## MgCd3S3Se in Pmmm, +1.5% equibiaxial strain in (100), other strain components zero
r2SCAN+rVV10 results
calculated min. direct gap: 0.513 eV

## MgBe4SSe4 in R3m, +2% biaxial strain in the (10-10) plane
r2SCAN results
calculated min. direct gap: 3.161 eV

## C3H6N10O3 in P1
HSE06+D3(BJ) results
calculated min. direct gap: 2.552 eV
direction-averaged hole mass m_h (harmonic mean): 1.890 m_e

## LaAsO4 in I41/amd, -2% biaxial strain in the (001) plane
HSEsol results
calculated min. direct gap: 6.079 eV

## CsCuO in I4/mmm
CAM-B3LYP results
calculated min. direct gap: 5.479 eV
modulus of rigidity (Hill average): 8.77 GPa
Hill-averaged Young's modulus: 23.63 GPa
elastic stiffness constant C11: 41.16 GPa
elastic stiffness constant C12: 17.53 GPa
elastic stiffness constant C13: 17.59 GPa

## MgS in R3m
HSE06 results
calculated min. direct gap: 4.525 eV
direction-averaged hole mass m_h (harmonic mean): 0.733 m_e

## chalcopyrite CdSiAs2 in I-42d
vdW-DF-cx results
calculated min. direct gap: 0.500 eV
measured: band gap 1.6 eV

## SnSc4Te7 in P-3m1
rev-vdW-DF2 results
calculated min. direct gap: 0.665 eV